We ran DFT (PBEsol) on a (110)-oriented film of RuPtP (≈8 Å thick, Pt → Ni substitution at the outermost Pt sites) and found that its density of electronic states g(E) within roughly 0.2 eV on either side of the Fermi level is 0.611 states/eV per atom.
We ran DFT (r2SCAN) on the (11-20) surface plane of MgYNi2Si2 [P-3m1, No. 164] (4.0 Å thin film) and found that its density of electronic states g(E) within roughly 0.2 eV on either side of the Fermi level is 0.703 states/eV per atom.
When the (110) surface of SrHfPd2 [P4/mmm] (4.8 Å film) is calculated with TM (remark: doubtful: it includes the strain energy of another functional's geometry), the specific surface energy is 1.1 J m⁻².
When the (100) surface plane of Sc4Ge2O [I4/mmm, No. 139] (8.3 Å thin film) is calculated with r²SCAN+rVV10, the specific surface energy is 1.5 J m⁻².
We ran DFT-LDA on the (11-20) surface plane of PdCoO2 delafossite (7.0 Å thin film) and found that its work function Φ is 4.8 eV. As measured, PdCoO2 (R-3m) has a work function of 7.8 eV (single crystal, (0001) face, scanning tunnelling microscopy).
We ran DFT (r2SCAN) on Sb substituting for Bi in BiRhF6 [R-3] (1 in 4) (remark: doubtful) and found that its substitutional energy is 0.8 eV.
When a neutral vacancy on the aluminum sublattice in TiVAl2 [I4/mmm, No. 139] (relative to the pure elements, supercell of 36 atoms) is calculated with DFT (PBEsol) (remark: doubtful), the formation energy E_f is 2.9 eV.
When the (11-20) surface plane of MoAlN2 [P3m1, No. 156] (9.0 Å thin film) is calculated with hybrid DFT (HSE06), the work function Φ is 3.8 eV.
We ran DFT (PBEsol) on the (010) surface of Cd4S3Te [Cm] (10.6 Å film) and found that its specific surface energy is 0.3 J m⁻².
When the (010) surface plane of lithium azide (LiN3) [C2/m, No. 12] (6.6 Å thin film) is calculated with hybrid DFT (HSE06), the average nearest-neighbor distance ⟨d_NN⟩ is 1.401 Å, the film thickness t from the outermost nuclear positions is 5.134 Å and the minimum nearest-neighbour distance is 1.163 Å.
When CuAg3Zn2Si2Te8 [C2, No. 5] is calculated with SevenNet-l3i5 (machine-learned potential), the ΔH_f is -0.2 eV/atom.
We ran hybrid DFT (HSE06) on the (100) surface plane of Sr4SbTe2Cl [I4/mmm, No. 139] (9.8 Å thin film) and found that its average nearest-neighbor distance ⟨d_NN⟩ is 3.203 Å, its film thickness t from the outermost nuclear positions is 6.862 Å and its minimum nearest-neighbour distance is 3.117 Å.
When Ba3SrIn2Ga2O10 [P1, No. 1] is calculated with DFT (r2SCAN), the electron effective mass is 0.29 mₑ.
We ran PBEsol+D3(BJ) on a nanosheet of CuAsO2 [P-1, No. 2] (3L) and found that its calculated VBM–CBM gap is 1.4 eV.
We ran DFT (r2SCAN) on the (010) surface plane of Na2CuF4 [P2_1/c, No. 14] (9.2 Å thin film) and found that its average nearest-neighbor distance ⟨d_NN⟩ is 1.997 Å, its film thickness t from the outermost nuclear positions is 8.063 Å and its minimum nearest-neighbour distance is 1.898 Å.
We ran DFT-LDA on Bi substituting for Mn in MnFe2Al [I4/mmm] (1 in 8) and found that its total spin moment per cell is 2.011 μ_B and its highest spin magnetic moment among all atomic sites is 2.101 μ_B.
We ran DFT (PBEsol) on Mo substituting for Ti (site 1 of 2) in HfTi5Nb2N8 [I4/mmm] (1 in 10) and found that its density of electronic states g(E) within roughly 0.4 eV on either side of the Fermi level is 0.433 states/eV per atom.
We ran WC on Co4Fe3Ni [P-6m2] (remark: doubtful: it includes the strain energy of another functional's geometry) and found that its ΔH_f is 0.1 eV/atom.
We ran DFT (PBEsol) on LaAlO [P4/nmm] and found that its average volume per atom is 22 A^3/atom.
We ran r²SCAN+D3(BJ) on a phosphorus atom occupying a tellurium lattice site (site 2 of 4) in HfTiSe2Te2 [P3m1, No. 156] (1-in-12 replacement) and found that its substitutional energy is 0.9 eV.
When RhPtPd2Ga2 [Pmc2_1, No. 26] is calculated with DFT (r2SCAN), the ΔH_f is -0.6 eV/atom.
When ZrAuIn [P-62m, No. 189] is calculated with DFT (r2SCAN), the ΔH_f is -0.5 eV/atom.
When Sr2Al2O5 [Ima2] is calculated with HSE06+BSE, the index of refraction at 589 nm (excitons included) is 1.893.
When Ca6AgGa5 [Cmmm, No. 65] is calculated with HSEsol, the calculated VBM–CBM gap is 0.0 eV.